DFT results

- C$_2$GeMn$_6$Zn (P4/mmm): AM05 (remark: doubtful: it includes the strain energy of another functional's geometry) formation enthalpy -0.10 eV atom⁻¹
- Al$_2$In$_2$S$_3$Se (Pm), (010)-plane biaxial strain: -0.75%: GW (G₀W₀@PBE) theoretical electronic band gap 2.03 eV
- aluminium thiophosphate (AlPS$_4$) (I222): LDA (remark: doubtful: it relaxed to a cell whose proportions differ from the given one's by over 8%) total energy with respect to the P$\bar{4}$2c structure 15.03 meV/atom
- α-PbO2-type tin(IV) oxide (Pbcn): PBE formation enthalpy -1.62 eV atom⁻¹; vs observed: SnO2 (tetragonal, P42/mnm): formation enthalpy = -2.006 eV/atom (298 K)
- orthorhombic magnesium metasilicate perovskite, at a pressure of 2.5 GPa: PBE (remark: doubtful: it includes the strain energy of another functional's geometry) enthalpy relative to the Cm phase -168.2 meV/atom
- HfSb$_6$Sr (Cm), at a pressure of 1.5 GPa: PBE theoretical electronic band gap 0.00 eV
- alpha-disodium disulfide: LDA atomic volume 21.1 Å^3/atom; vs observed: NaS (R-3m): volume = 26.23 Å³/atom (diffraction)
- NiAs-type TiAs (P63/mmc): LDA atomic volume 16.8 Å^3/atom
- elemental sulfur (S) (P3$_1$21): PBEsol theoretical electronic band gap 2.16 eV; vs observed: S (native sulfur, Fddd): band gap = 2.6 eV (approximate)
- GePdPtSi (Pm): PBE average of the 10 shortest interatomic distances from the Pd site 2.731 Å
- Br$_5$Cs$_3$Zn (I4/mcm), (001)-plane biaxial strain: -1.5%: LDA theoretical electronic band gap 3.46 eV
- elemental iron (Fe) (Im$\bar{3}$m), Fmmm input geometry: PBEsol elastic tensor component C$_{12}$ 177.4 GPa, elastic tensor component C$_{44}$ 125.9 GPa, highest spin magnetic moment among all atomic sites 2.167 Bohr magnetons, E − E$_{bcc}$ -2.55 meV/atom; vs observed: C12 = 141 GPa (α, bcc, single crystal, 298 K), C44 = 117 GPa (298 K, ambient conditions), ordered moment = 2.2 μB (bcc, for Fe, 0 K, neutron diffraction)
- Ga$_2$SiTe (P3m1), ε$_{biax}$ = +2% in the (0001) plane, all other strains zero: PBE+D3(BJ) average nearest-neighbour interatomic distance 2.519 Å, distance from tellurium to the closest atom in its first coordination shell 2.760 Å, longest Te–neighbour distance in the first coordination sphere 2.879 Å
- Li2NF (P-6m2): SevenNet-l3i5 (machine-learned potential) minimum optical phonon frequency ω$_{min}$ at the Γ point (imaginary modes negative) -119.1 cm⁻¹
- Si$_5$Sn$_3$ (Amm2): r²SCAN (remark: doubtful: it includes the strain energy of another functional's geometry) formation enthalpy 0.16 eV atom⁻¹
- CdSSe$_2$Zn$_2$ (P3m1), at a pressure of 0.5 GPa: PBEsol unit-cell parameter a 4.014 Å, unit cell dimension c 9.859 Å, crystal density 5.228 g/cm^3, average nearest-neighbour interatomic distance 2.403 Å, distance from sulfur to the closest atom in its first coordination shell 2.306 Å, longest S–neighbour distance in the first coordination sphere 2.493 Å
- Pd2PtNi5 (Cmmm): PBEsol magnetic moment 0.55 μB per atom
- N$_2$NbRu (P$\bar{6}$), at a pressure of 4.5 GPa: vdW-DF theoretical electronic band gap 0.00 eV
- Mg$_3$O$_4$Zn (C2/m), (001)-plane biaxial strain: +1%: rigid-ion Morse (force field) atomic volume 9.5 Å^3/atom
- C$_3$Ta$_2$V (Immm), (001)-plane biaxial strain: +1.2%: r2SCAN+rVV10 theoretical electronic band gap 0.00 eV
- As$_3$Mo$_4$P (C2), (100)-plane biaxial strain: +0.5%: LDA electronic DOS in a window of about ±0.2 eV centered on the Fermi energy 0.667 states/eV per atom, elastic strain energy 0.988 meV/atom, mean in-plane normal stress in the tension-positive convention 2.200 GPa
- hexagonal Al1 Bi3 Ga2 (P63mc): PET-OMat-S (machine-learned potential) atomic volume 33.8 Å^3/atom
- argutite (germanium(IV) oxide), (110)-plane biaxial strain: +2.25%: PBE elastic strain energy 16.86 meV/atom, mean in-plane normal stress in the tension-positive convention 11.82 GPa
- WMoSe4 (C2/m), -1.5% uniaxial strain along [010]: PBE+D3(BJ) longest Se–neighbour distance in the first coordination sphere 2.537 Å, mean ε$_{trans}$ 0.259 %
- KLaZr2O6 (I-42m), +1.2% biaxial strain in the (001) plane: r²SCAN electron effective mass 1.65 m₀
- diantimony trisulfide (Sb$_2$S$_3$) (R$\bar{3}$m), (0001)-plane biaxial strain: -2.4%: PET-OMat-S+D3(BJ) (machine-learned potential) (remark: without LO-TO splitting) top zone-centre optical mode 304 cm⁻¹
- SSeZn$_2$ (P3m1), (0001)-plane biaxial strain: +0.5%: PBE+D3(BJ) harmonic average of the effective mass of holes over crystal directions 0.344 m₀, elastic strain energy 0.408 meV/atom, mean in-plane normal stress in the tension-positive convention 0.557 GPa
- Ag$_3$BrI$_2$ (P$\bar{6}$m2): PBEsol (remark: doubtful: it includes the strain energy of another functional's geometry) formation enthalpy -0.26 eV atom⁻¹
- InGaN2 (P3m1), +4.5% shear strain between [11-20] and [1-100]: PBE elastic strain energy 6.088 meV/atom, σ$_{shear}$ 3.111 GPa
- TiTaCo6 (P4/mmm): r²SCAN electronic DOS in a window of about ±0.2 eV centered on the Fermi energy 0.797 states/eV per atom
- As$_2$SeTe$_2$ (C2/m): PET-OMat-S+D3(BJ) (machine-learned potential) minimum optical phonon frequency ω$_{min}$ at the Γ point (imaginary modes negative) 39.50 cm⁻¹
- CaH2O2 (P-3m1), +0.75% biaxial strain in the (0001) plane: PBE+D3(BJ) unit-cell parameter a 3.615 Å, unit cell dimension c 4.737 Å, crystal density 2.295 g/cm^3, average nearest-neighbour interatomic distance 1.254 Å, distance from oxygen to the closest atom in its first coordination shell 0.973 Å, longest O–neighbour distance in the first coordination sphere 0.973 Å; vs observed: unstrained CaH2O2 (portlandite, P-3m1): density = 2.23 g/cm³ (given as specific gravity); unstrained CaH2O2 (portlandite, cadmium iodide type, P-3m1): a = 3.593 Å